Calculated properties

formula; space group; method; cell volume per atom [Å³/atom]; lab value
zirconium(IV) oxide (ZrO2); C2/m; PET-MAD-S 1.6+D3(BJ) (machine-learned potential); 14.8; ZrO2 (P21/c): volume = 11.72 Å³/atom (diffraction)